DFT (r2SCAN) gives As substituting for Se in SrLaAgSeTe2 (Cmcm) (1 in 6) (remark: doubtful) a M_tot per cell of 0.450 Bohr magnetons and a highest spin magnetic moment among all atomic sites of 0.111 Bohr magnetons.

DFT (r2SCAN) predicts that the (100) surface of Sr2In3 (Fdd2) (5.6 Å film) has a calculated energy gap of 0.00 eV.

mBEEF gives the tetragonal Mg2Ag2In (100) surface (P4/mbm) (film 3.8 angstroms in thickness) a calculated energy gap of 0.00 eV.

DFT (r2SCAN) gives Zn substituting for Cu in SrCu2O2 (I41/amd) (1 in 12) a calculated max. energy gap near E_F of 1.402 eV and a calculated HOMO-LUMO gap of 0.000 eV. In the lab, SrCu2O2 (I41/amd) shows an optical gap of 3.34 eV (at an unstated temperature, by spectroscopic ellipsometry, on a polycrystal).

DFT (r2SCAN) predicts that Cd substituting for Mg in Mg2LaPd (Cmcm) (1 in 12) has an average DOS within approximately ±0.4 eV of the Fermi level of 0.534 states/eV per atom.

DFT (PBEsol) predicts that a neutral Sb vacancy in RbK2SbBr6 (R3) (40-atom cell, from the pure elements) has a formation enthalpy of 5.25 eV.

DFT (PBEsol) gives the B2 ScZn (110) surface (film 7.0 angstroms in thickness) an average DOS within approximately ±0.2 eV of the Fermi level of 1.066 states/eV per atom.

hybrid DFT (HSE06) gives a neutral Si interstitial in tetragonal ordered Ge0.75Si0.25 (I-42d) (in the germanium-rich limit, using a cell of 64 atoms) (remark: doubtful: it includes the strain energy of another functional's geometry) a formation enthalpy of 4.67 eV.

HSEsol predicts that rhombohedral Sc2SbTe (R3m) has an average DOS within approximately ±0.2 eV of the Fermi level of 0.528 states/eV per atom and a mean Fermi velocity ⟨v_F⟩ of 4.033 10⁵ m/s.

HSE12 gives a neutral S-site vacancy (next to 1 Sn and 2 W) in a sheet of SnWMoS6 (27-atom supercell) (remark: doubtful: the k-mesh, or the interpolation on it, may be too coarse) an ionisation energy of 6.03 eV.

DFT (LDA) gives In on the Cd site in rhombohedral CdHg2Zn2S5 (R3m) (substitution level 1/4) a substitution energy of 0.52 eV.

hybrid DFT (HSE06) predicts that a neutral interstitial H atom in tetragonal CaMgIn (I4/mmm) (30-atom cell, chemical potentials of the pure elements) (remark: doubtful: it includes the strain energy of another functional's geometry) has a formation enthalpy of -0.19 eV.

DFT (r2SCAN) gives the orthorhombic ordered InTe0.5S0.5 (110) surface (Pmn2_1) (film 9.4 angstroms in thickness) a surface energy γ of 0.29 J/m2.

hybrid DFT (HSE06) predicts that a neutral Al-site vacancy (site 3 of 3) in tetragonal IrRh4Al5 (P4/mmm) (40-atom supercell) has an average DOS within approximately ±0.4 eV of the Fermi level of 0.132 states/eV per atom.

DFT (LDA) predicts that a two-dimensional (2D) nanosheet of orthorhombic BiSbTe3 (Pmn2_1) (1L nanosheet) has an electron affinity of 4.20 eV.

DFT (PBEsol) gives the trigonal Nb4V2C3 (10-10) surface (P31m) (film 4.6 angstroms in thickness) a calculated energy gap of 0.00 eV.